Task: estimate the DFT-PBE result for FSZr in P4/nmm.
Answer: cell volume per atom 14.6 A^3/atom

Task: estimate the DFT-PBEsol result for the uranium molybdenum boride UMoB4 in Cmmm.
Answer: cell volume per atom 10.2 A^3/atom

Q: What does r2SCAN+rVV10 give for Br6H8P2Re in Fm-3m?
A: The cell volume per atom is 18.7 A^3/atom.

When PdSn2 (I41/acd) is measured, the volume is 21.37 Å³/atom (diffraction).
Q: What does DFT-r2SCAN give for PdSn2 intermetallic in Pa-3?
A: The cell volume per atom is 23.4 A^3/atom.

Task: estimate the HSEsol result for CdZnPN3 in P21.
Answer: cell volume per atom 11.2 A^3/atom

Task: estimate the r2SCAN+rVV10 result for F2HfO3Te in P-1.
Answer: cell volume per atom 12.2 A^3/atom

Task: estimate the r2SCAN+rVV10 result for F4Ni5O8V2 in P-1.
Answer: cell volume per atom 10.8 A^3/atom

Task: estimate the HSEsol result for ordered K1.5Na0.5S in P4_2/mcm.
Answer: cell volume per atom 30.2 A^3/atom

Task: estimate the DFT-r2SCAN result for ZrIrPtCu intermetallic in Pmmm.
Answer: cell volume per atom 15.3 A^3/atom

Task: estimate the DFT-PBE result for La4Pb2I in I-42d.
Answer: cell volume per atom 34.2 A^3/atom

Experimentally, MnO2 (P42/mnm) has a volume of 9.26 Å³/atom (diffraction).
Task: estimate the r2SCAN+rVV10 result for 1T-manganese(IV) oxide.
Answer: cell volume per atom 10.4 A^3/atom

In the lab, Ag2BaGeSe4 (I222) shows a volume of 26.44 Å³/atom (diffraction).
Task: estimate the DFT-PBE result for Ag2BaGeSe4 in I222.
Answer: cell volume per atom 27.9 A^3/atom

Task: estimate the DFT-r2SCAN result for the nickel aluminum silicide Ni2AlSi in P6_3/mmc.
Answer: cell volume per atom 12.0 A^3/atom

Task: estimate the DFT-r2SCAN result for CeFeSi3 in I4mm.
Answer: cell volume per atom 16.1 A^3/atom

In the lab, NaLiV2O6 (C2/c) shows a volume of 13.27 Å³/atom (diffraction).
Q: What does DFT-r2SCAN give for the sodium lithium vanadium oxide NaLiV2O6 in C2?
A: The cell volume per atom is 12.9 A^3/atom.

Task: estimate the DFT-r2SCAN result for LaAl intermetallic in Cmcm (non-spin-polarized).
Answer: cell volume per atom 29.9 A^3/atom

Q: What does HSEsol give for CaCl4Ge2 in P-3m1?
A: The cell volume per atom is 29.6 A^3/atom.

Q: What does r2SCAN+rVV10 give for Bi3ClO3S in P4/nmm?
A: The cell volume per atom is 17.9 A^3/atom.

Task: estimate the r2SCAN+rVV10 result for CsPtAlO4 in Pmmn.
Answer: cell volume per atom 15.1 A^3/atom

Q: What does r2SCAN+U give for the cadmium cobalt technetium oxide CdCoTc2O6 in R-3?
A: The cell volume per atom is 11.6 A^3/atom.

Task: estimate the DFT-r2SCAN result for NaTi2VSe4 in C2/m.
Answer: cell volume per atom 19.6 A^3/atom

Q: What does DFT-r2SCAN give for ScNbPt2Sn2 in I-42d?
A: The cell volume per atom is 20.8 A^3/atom.

Q: What does r2SCAN+U give for the silver titanium fluoride Ag2TiF8 in P1?
A: The cell volume per atom is 17.4 A^3/atom.

Task: estimate the DFT-r2SCAN result for Cs2LiLaBi2 intermetallic in Ibam (non-spin-polarized).
Answer: cell volume per atom 44.8 A^3/atom

Q: What does r2SCAN+U give for FeGeLi2O4 in I2_12_12_1?
A: The cell volume per atom is 11.6 A^3/atom.

Q: What does r2SCAN+rVV10 give for Ca2Pd2Ga intermetallic in C2/c?
A: The cell volume per atom is 21.0 A^3/atom.

Q: What does DFT-r2SCAN give for Li3CuZn2In2 intermetallic in I-4m2?
A: The cell volume per atom is 16.0 A^3/atom.

Q: What does DFT-r2SCAN give for SrPd3Ga2 intermetallic in P6/mmm?
A: The cell volume per atom is 18.5 A^3/atom.

Experimentally, FeTiO3 (R-3) has a volume of 10.53 Å³/atom (diffraction).
Q: What does r2SCAN+U give for perovskite ferrous titanate?
A: The cell volume per atom is 10.2 A^3/atom.

Q: What does r2SCAN+rVV10 give for UPdPt2 in P4/mmm?
A: The cell volume per atom is 17.6 A^3/atom.

Q: What does DFT-r2SCAN give for the lithium zinc oxide Li2ZnO2 in Cc?
A: The cell volume per atom is 9.3 A^3/atom.

Task: estimate the DFT-r2SCAN result for the strontium cadmium silicide Sr4Cd3Si5 in P-6m2.
Answer: cell volume per atom 26.0 A^3/atom